Simulation summary

hcp rhenium [P6₃/mmc, hexagonal] by DFT (PBEsol) → elastic Debye temperature 403.3 K; vs experiment: Debye temperature = 430 K (low-temperature value)
ScTi₃Ru₄ [Im-3m, cubic] by DFT (PBE) → density of states within about 0.4 eV of the Fermi level 0.329 states/eV per atom
rocksalt sodium hydride by DFT (PBEsol) → computed smallest direct gap 4.514 eV
rocksalt rubidium chloride by DFT (PBEsol) → volume 35.0 Å³/atom; vs experiment: volume = 35.63 Å³/atom (diffraction)
beta-mercury sulfide by DFT (PBEsol) → longitudinal speed of sound in a polycrystal 3.266 km/s, transverse speed of sound in a polycrystal 1.432 km/s, elastic Debye temperature 163.6 K; vs experiment: HgS (cinnabar, P3121): longitudinal speed of sound = 2.4 km/s, transverse speed of sound = 1.27 km/s; HgS (phase not stated): Debye temperature = 152 K (calorimetric, extrapolated to 0 K)
B₂AsSb [P-4m2, tetragonal], +3% isotropic strain within the (100) plane by DFT (PBEsol) → shear modulus (Hill average) 94.74 GPa, Young's modulus (Hill average) 213.6 GPa, energy relative to the unstrained cell 24.89 meV/atom, mean in-plane stress, positive in tension 8.118 GPa, Poisson's ratio (Hill average) 0.127
Be2SeS [P-4m2] by PET-OMAD-S (machine-learned potential) → shear modulus (Hill average) 56.66 GPa, Young's modulus (Hill average) 138.7 GPa, highest zone-centre vibration of the computed cell 629.6 cm⁻¹, energy of mixing from BeSe and BeS in the F-43m structure 15.09 meV/atom, Poisson's ratio (Hill average) 0.224, longitudinal speed of sound in a polycrystal 6.783 km/s
Pt₂CuAg [P4/mmm, tetragonal] by DFT (PBEsol) → lowest optical phonon at the zone centre (negative if imaginary) 97.53 cm⁻¹